crystal & space group & case & functional & remark & result & experiment \\
\hline
monoclinic Sn$_{2}$S$_{3}$Se & Cm, #8 & freestanding sheet, 2 layers & LDA & - & theoretical direct band gap 0.973 eV & - \\
trigonal Al$_{2}$MoTi$_{3}$N$_{2}$ & P3m1, #156 & - & PBE & - & near-Fermi-level density of states (DOS, window half-width ≈ 0.4 eV) 0.519 states/eV per atom & - \\
cubic MoC & F$\bar{4}$3m, #216 & - & PBEsol & - & near-Fermi-level density of states (DOS, window half-width ≈ 0.2 eV) 0.592 states/eV per atom; average v$_{F}$ 3.836 10⁵ m/s & - \\
zinc-blende SiGe(110) surface & - & 4.0 Å film, hydrogen-capped & PBEsol & - & IP 4.94 eV & - \\
AuInTe2 & P3m1 & (11-20) surface, 9.3 Å film & PBE & - & theoretical electronic band gap 0.91 eV & - \\
rhombohedral NbHfC$_{2}$(10$\bar{1}$0) surface & R$\bar{3}$m, #166 & 4.6 Å film & PBE & - & near-Fermi-level density of states (DOS, window half-width ≈ 0.2 eV) 0.570 states/eV per atom & - \\
2H-TaS$_{2}$ & - & - & r2SCAN & - & near-Fermi-level density of states (DOS, window half-width ≈ 0.2 eV) 0.720 states/eV per atom & - \\
hawleyite (CdS) & - & - & PBE+D3 & - & theoretical electronic band gap 1.11 eV & band gap 2.5 eV \\
triclinic SbI$_{3}$F$_{8}$ & P$\bar{1}$, #2 & - & PBE+D3(BJ) & - & V/N 22.4 Å3/atom & - \\
cubic PdZnMg$_{2}$(110) surface & Fm$\bar{3}$m, #225 & 11.4 Å film & PBE & - & work function 3.98 eV & - \\
trigonal Zr$_{3}$STe$_{5}$ & P3m1, #156 & Te-site Bi (site 4 of 5), 1 in 20 & r2SCAN+rVV10 & doubtful: it includes the strain energy of another functional's geometry & substitution energy E$_{sub}$ 1.72 eV & - \\
LaNdO3 & P3m1 & - & MACE-MPA-0 (machine-learned potential) & - & E$_{form}$ -3.55 eV atom⁻¹ & - \\
rhombohedral Si$_{5}$Ge$_{4}$Sn & R3m, #160 & - & r2SCAN & - & lattice constant a 3.981 Å; unit cell dimension c 49.03 Å & - \\
CaAlAs & P3m1 & - & PET-MAD-S 1.6 (machine-learned potential) & - & Voigt–Reuss–Hill shear modulus 30.94 GPa; Young's modulus E in the Hill approximation 77.06 GPa; elastic stiffness coefficient c$_{11}$ 107.1 GPa; elastic stiffness coefficient c$_{12}$ 33.16 GPa; elastic stiffness coefficient c$_{13}$ 32.92 GPa; elastic stiffness coefficient c$_{33}$ 59.65 GPa & - \\
monoclinic Nb$_{3}$Ta$_{2}$N$_{5}$(100) surface & C2, #5 & 15.5 Å film & PET-OMat-S (machine-learned potential) & - & E$_{surf}$ 2.71 J m⁻² & - \\
trigonal Mo$_{2}$Nb$_{2}$SSe$_{7}$ & P3m1, #156 & - & LAK & - & near-Fermi-level density of states (DOS, window half-width ≈ 0.4 eV) 0.360 states/eV per atom & - \\